Crystal & Symmetry & System & Functional & Remark & Result & lab value \\
\hline
PtAl$_2$ & Fm$\bar{3}$m & - & RPBE on r2SCAN geometries & - & formation energy per atom -0.9 eV atom⁻¹ & formation enthalpy -252 kJ/mol (quoted from the de Boer and Pretorius compilations) \\
one Mo atom on a free-standing trigonal-prismatic (1H) MoS$_2$ monolayer with two adjacent S top-bottom pairs missing & - & - & HSE06+rVV10 on r2SCAN+rVV10 geometries & the same calculation in r2SCAN+rVV10 missed its lab check & transition-state energy relative to the isolated atom, for passage through the sheet -3.50 eV; transition-state energy for passing through the sheet, relative to an adatom on the pristine sheet -2.29 eV & - \\
amorphous mixed oxide of indium, gallium and zinc in the atomic proportions 2:1:3 & - & O atom (neighbours Zn at 2.00 Å (which has 4 O), In at 2.12 Å (5 O), In at 2.20 Å (4 O), Zn at 2.27 Å (5 O); 2.88 Å from the defect) at an O vacancy (charge 0; the missing O was bonded to 3 In and 1 Zn; nearest metals Zn at 1.9 Å, In at 1.9 Å, In at 2.1 Å, In at 2.3 Å and Ga at 3.3 Å) & r2SCAN with half a core hole & such values missed their lab check; a learned potential made the glass & O K-edge NEXAFS onset shift referenced to the same atom without the defect -1.02 eV; O K-edge absorption centroid shift relative to the same atom without the defect -0.17 eV & - \\
wurtzite AlN & P63mc & Li on Al's site next to Zn on Al's site, charge 0, spin 3/2, about Cs symmetry, nucleus: Zn with 4 N at 1.98 to 2.04 Å, part of the defect, 3.78 Å from the atom with the most spin & PBEsol on HSE06 geometries & the isotropic part lacks core polarization & isotropic part of the zinc-67 hyperfine coupling -8.61 MHz; ⁶⁷Zn anisotropic hyperfine constant b (A∥ = a + 2b) 2.20 MHz & - \\
Ru & Fm-3m & in compression along [110], other stresses relaxed & DFT (r2SCAN) & - & lowest vibrational frequency of a small supercell strained 4% in compression (rigid translations removed, imaginary shown as negative) 2.91 THz; lowest vibrational frequency of a small supercell strained 6% in compression (rigid translations removed, imaginary shown as negative) 1.99 THz & - \\
S substituting for one Ti atom 0.2 Å below the (100) surface of TiN & - & S does not stay on-site when relaxed & r2SCAN+rVV10 on rescaled rev-vdW-DF2 geometries & the same calculation in rev-vdW-DF2 missed its lab check on pure metals; run without spin, though it may be magnetic; metastable, as the impurity lies over 1 eV lower away from the site & energy to replace one titanium atom with sulfur, using gaseous H$_2$S minus H$_2$ as the source and solid titanium as the sink 4.91 eV; segregation energy ΔE$_{seg}$ referenced to a like site 4.2 Å beneath the surface (negative values favour this site) -2.88 eV & - \\
β-Ga$_2$O$_3$ & - & Li-Be pair (Li$_\text{i}$–Be$_\text{Ga}$), charge 0, at a 4-fold site of Ga, Cs symmetry, local vibrational mode: the highest of 2 & HSE06 at r2SCAN's lattice & its lab check passed, but had no case like this & harmonic wavenumber ν̃ 983 cm⁻¹ & - \\
Si2H6 adsorbed on Si-terminated MnP-type RhSi(011) (axes b < a < c) precovered with 4.4 CH2CHCH2 per nm² & - & 1.58 nm² surface supercell & RPBE//rev-vdW-DF2 & the same calculation in rev-vdW-DF2 missed its lab check on clean surfaces; an adsorbed state may be short-lived; it binds differently on the clean surface & adsorption energy penalty vs. the clean surface (positive = weaker binding) 0.09 eV & - \\